crystal  symmetry  system  theory  remark  result  observed
sodium lanthanum titanium selenide NaLaTi<sub>2</sub>Se<sub>6</sub>  Amm2  -  DFT-PBEsol  doubtful  density of states within about 0.2 eV of the Fermi energy 0.208 states/eV per atom  -
RuNi<sub>3</sub>Ge<sub>2</sub>Si<sub>2</sub>  Pm  under biaxial strain of -3% in the (001) plane  DFT-PBEsol  -  largest Ge–ligand distance in the first coordination shell 2.643 angstrom; lattice strain Δd/d<sub>0</sub> of the (001) planes 3.057 %  -
magnesium cadmium gallium oxide MgCdGa<sub>4</sub>O<sub>8</sub>  F-43m  uniaxially strained by +2% along [110]  DFT-PBEsol  -  density ρ 5.819 g cm⁻³; average distance from each atom to its closest neighbor 2.003 angstrom; shortest Cd–neighbor distance in the first coordination shell 2.109 angstrom; largest Cd–ligand distance in the first coordination shell 2.110 angstrom; mean strain normal to the load axis -0.658 %  -
lithium niobium oxide Li<sub>8</sub>NbO<sub>6</sub>  R-3  -  PET-OMat-S (machine-learned potential)  -  mean atomic volume 8.9 Å^3/atom  -
TiPt<sub>3</sub>Si<sub>3</sub>Ge  Pm  uniaxially strained by +1% along [010]  DFT-PBE  -  lattice parameter along the a axis 5.571 angstrom; b 3.666 angstrom; c lattice constant 6.276 angstrom; density ρ 10.23 g cm⁻³; average distance from each atom to its closest neighbor 2.467 angstrom; shortest Pt–neighbor distance in the first coordination shell 2.418 angstrom  -
orthorhombic osmium diboride  Pmmn  -  DFT-r2SCAN  -  mean atomic volume 9.2 Å^3/atom  volume = 9.18 Å³/atom (diffraction)
tin silicide Sn<sub>3</sub>Si<sub>5</sub>  C2/c  uniaxially strained by -1.2% along [100]  PBE0@PBE  -  computed bandgap 1.55 eV  -
indium aluminum nitride InAlN<sub>2</sub>  P3m1  uniaxially strained by +0.5% along [0001]  PET-MAD-S 1.6 (machine-learned potential)  -  energy relative to the unstrained structure 0.301 meV per atom; applied uniaxial stress (σ > 0 for tension) 1.464 GPa  -
Nb4VC2N3  P-6m2  -  DFT-PBEsol  -  enthalpy of formation -0.91 eV atom⁻¹  -
molybdenum mononitride  P6<sub>3</sub>mc  -  MACE-MPA-0 (machine-learned potential)  without LO-TO splitting  ω<sub>max</sub>(Γ) 564 cm^-1  -
Bi3Sb5  R3m  -  DFT-PBEsol  -  min. optical phonon freq. at Γ (imag. as negative) 32.85 cm^-1  -
HfNb3  P-6m2  -  RPBE  -  mean atomic volume 19.8 Å^3/atom  -
InAl<sub>3</sub>P<sub>2</sub>As<sub>2</sub>  Pm  under biaxial strain of +2.4% in the (001) plane  PBE+D3(BJ)  -  mean atomic volume 23.6 Å^3/atom  -
tungsten molybdenum oxide WMoO<sub>6</sub>  Imma  under biaxial strain of +0.5% in the (100) plane  DFT-r2SCAN  -  mean atomic volume 14.2 Å^3/atom  -
Zn6Se5Te  P3m1  -  DFT-PBEsol  -  bulk modulus 62 GPa  -
tantalum vanadium selenide TaVSe<sub>5</sub>  I4mm  -  DFT-PBE  doubtful  max. atomic spin moment m<sub>s</sub> 1.202 μ_B  -
intermetallic CuZr  Cm  under biaxial strain of +3% in the (010) plane  DFT-r2SCAN  -  density of states within about 0.2 eV of the Fermi energy 0.939 states/eV per atom  -
intermetallic Mn<sub>3</sub>Ni  Pm-3m  -  PET-OMat-S (machine-learned potential)  -  enthalpy of formation -0.06 eV atom⁻¹  -
HfO2  Pca21  -1% biaxial strain in the (001) plane  DFT-PBEsol  -  lattice parameter along the a axis 5.153 angstrom; b 4.948 angstrom; c lattice constant 5.055 angstrom; density ρ 10.85 g cm⁻³; average distance from each atom to its closest neighbor 2.046 angstrom; shortest Hf–neighbor distance in the first coordination shell 2.016 angstrom  unstrained HfO2 (tetragonal, P42/nmc): density = 10010 kg/m³
yttrium scandium iron antimonide Y<sub>3</sub>Sc<sub>3</sub>FeSb<sub>2</sub>  Amm2  -  DFT-r2SCAN  -  lattice parameter along the a axis 4.071 angstrom; b 13.63 angstrom; c lattice constant 7.927 angstrom; density ρ 5.290 g cm⁻³; average distance from each atom to its closest neighbor 2.885 angstrom; shortest Fe–neighbor distance in the first coordination shell 2.646 angstrom  -
In2Al2As3Sb  R3m  -  SevenNet-0 (machine-learned potential)  without LO-TO splitting  ω<sub>max</sub>(Γ) 300 cm^-1  -
intermetallic RuFeNiAl  F-43m  +1.6% axial strain along [111] at fixed cross-section  MACE-MPA-0 (machine-learned potential)  -  energy relative to the unstrained structure 3.432 meV per atom; applied uniaxial stress (σ > 0 for tension) 5.253 GPa  -
rubidium gold antimonide Rb<sub>3</sub>Au<sub>3</sub>Sb<sub>2</sub>  R-3m  -  HSE06@PBE  -  computed bandgap 1.67 eV  -
SiGe<sub>3</sub>  P-4m2  under biaxial strain of +3.6% in the (001) plane  DFT-PBE  -  energy relative to the unstrained structure 21.37 meV per atom; mean biaxial stress (tension positive) 3.902 GPa  -